Simulation summary

According to GGA-PBEsol, In4Ga2As3Sb3 [No. 156] (-0.5% axial strain in the [1-100] direction) has a mean atomic volume of 29 A^3/atom.
At the GGA-PBEsol level, Mg2GeO4 [Fd-3m] shows a mean atomic volume of 10 A^3/atom. As measured, it has a volume of 10.01 Å³/atom (diffraction).
At the GGA-PBEsol level, InAl2NAs2 [P3m1] (+1.5% biaxial strain in the (0001) plane) shows a mean atomic volume of 20 A^3/atom.
According to HSE06+D3(BJ), PdPt2TeS5 [No. 8] has a mean atomic volume of 19 A^3/atom.
According to HISS, CoNi3 [No. 166] has a mean atomic volume of 12 A^3/atom.
At the PET-OMat-S (machine-learned potential) level, PrAlO3 (praseodymium orthoaluminate) [No. 167] shows a mean atomic volume of 11 A^3/atom. Experimentally, it has a volume of 10.78 Å³/atom (diffraction).
At the TM level, B4 magnesium monoxide shows a mean atomic volume of 12 A^3/atom. Measurements on MgO (Fm-3m) find a volume of 9.28 Å³/atom (77 K, diffraction).
At the r2SCAN+D3(BJ) level, SrLa2O2F4 [No. 139] shows a mean atomic volume of 15 A^3/atom.
At the AM05 level, ordered InP0.8As0.2 [No. 160] shows a mean atomic volume of 26 A^3/atom.
At the MS0 level, NaOsF6 [No. 148] shows a mean atomic volume of 13 A^3/atom.
According to PET-OMat-S (machine-learned potential), Ba2SeS2 [No. 12] has a mean atomic volume of 32 A^3/atom.
According to BEEF-vdW, Zn6S5Se [No. 12] has a mean atomic volume of 17 A^3/atom.
According to PET-OMat-S (machine-learned potential), Pt3Ni2 [No. 12] has a mean atomic volume of 14 A^3/atom.
At the DFT-LDA level, As2SSe2 [No. 12] shows a mean atomic volume of 21 A^3/atom.
At the DFT-LDA level, In2Ga3AlP2As4 [No. 1] shows a mean atomic volume of 23 A^3/atom.
At the HSE level, ordered Ge0.3Si0.7 [No. 160] shows a mean atomic volume of 21 A^3/atom.
According to GGA-PBEsol, RbSr2O6I [No. 148] has a mean atomic volume of 16 A^3/atom.
According to HISS, CsCl-type iron monoaluminide (remark: doubtful: this method may have relaxed the cell to another structure than the given one) has a mean atomic volume of 13 A^3/atom. In experiments on it, the volume is 12.32 Å³/atom (diffraction).
At the GGA-PBEsol level, Pd4GeSi [P4mm] shows a mean atomic volume of 15 A^3/atom.
According to GGA-PBEsol, HfNbMn2 [No. 123] has a mean atomic volume of 14 A^3/atom.
According to r²SCAN, chalcopyrite In0.5Ga0.5P has a mean atomic volume of 23 A^3/atom.
According to r²SCAN, ordered CdS0.25Se0.25Te0.5 [No. 160] has a mean atomic volume of 31 A^3/atom.
According to DFT-LDA, TaIr2Ga [No. 139] has a mean atomic volume of 15 A^3/atom.
At the HISS level, V2Mn [No. 139] (-1.5% (110) biaxial strain) shows a mean atomic volume of 12 A^3/atom.
At the PET-MAD-S 1.6 (machine-learned potential) level, CsCdYF6 [No. 149] shows a mean atomic volume of 22 A^3/atom.
According to DFT-LDA, SnSb2Te4 [R-3m] has a mean atomic volume of 31 A^3/atom. As measured, it has a volume of 31.94 Å³/atom (diffraction).
According to GGA-PBEsol, Li2YO6I [No. 148] (at a pressure of 8 GPa) has a mean atomic volume of 11 A^3/atom.
At the GGA-PBEsol level, LaNiN [No. 131] shows a mean atomic volume of 16 A^3/atom.
According to PET-OMat-S (machine-learned potential), ScRuNiAl [No. 216] has a mean atomic volume of 14 A^3/atom.
At the r²SCAN level, HfAgCu [No. 129] shows a mean atomic volume of 17 A^3/atom.
At the SevenNet-0 (machine-learned potential) level, Ca2SF2 [P-3m1] shows a mean atomic volume of 18 A^3/atom.
At the GGA-PBEsol level, RbCdIrBr5Cl [No. 1] shows a mean atomic volume of 33 A^3/atom.